According to r2SCAN, the neutral In vacancy in LaPd2In2 (P2_1/m, monoclinic) (In-rich regime) has an E_f of 1.7 eV. According to r2SCAN+rVV10, luzonite-type In3GaAs4 (P-43m) has a shear modulus G of 32 GPa and a tensile modulus of 82 GPa. According to r2SCAN, the (10-1) surface plane of Ca2AgSn2 (C2/m, monoclinic) has a surface formation energy of 0.8 J/m². At the a calculation of effective masses (r2SCAN on HSE06's structure, without spin-orbit coupling) level, ordered Ga0.25Al0.75N (Pm, monoclinic) shows a DOS effective mass of electrons mde of 0.29 m_e, a DOS effective mass md* for holes of 2.66 m_e, an average hole effective mass of 1.68 m_e, a minimum energy separation to the next conduction band for states near the CBM of 1.93 eV, a lightest principal electron mass of 0.29 m_e and a m*e along the heaviest axis of 0.31 m_e. At the PBEsol level, FeSn2 (I4/mcm) shows a largest atom-resolved magnetic moment of 1.73 μB, a μ_0M_s of 0.00 T, a spin polarization ratio at the Fermi energy (absolute value) of 0.00 % and an energy advantage of parallel spin alignment over the best alternative arrangement of -42 meV per magnetic atom. When it is measured, the ordered moment is 1.7 μB (for Fe, at 5 K). At the r2SCAN level, an interstitial Ca atom in CsC2N5 (C2/c, monoclinic) shows an insertion voltage V_ins (one Ca atom added) of 0.26 V, a volume occupied by a single inserted Ca atom of 66.5 Å^3 and a Δμ_tot of the cell upon incorporation of a single Ca atom of 2 μB. According to r2SCAN, ZnO (F-43m) (no spin) has an E_form of -1.6 eV/atom. In experiments on ZnO (P63mc), the formation enthalpy is -349 kJ/mol (298 K). According to r2SCAN, CuCd6 (Cmcm, orthorhombic) has a bulk modulus of 66 GPa. According to r2SCAN+rVV10, the (01-13) surface plane of trigonal Na4Ti5O12 (remark: perhaps lowered by a distortion) has a surface formation energy of 1.1 J/m². At the r2SCAN level, Zr15VO32 (P1, triclinic) shows an average volume per atom of 11 A^3/atom. According to r2SCAN, PdTi15S32 (R3m, rhombohedral) has a crystal density of 3.25 g/cc, an E_compound − E_competing phases of 30 meV per atom and an atomisation energy per atom of 4.91 eV/atom. At the r2SCAN level, the (102) surface plane of Sc2NiSi3 (Amm2, orthorhombic) (spin-paired calculation) shows a surface formation energy of 0.1 J/m².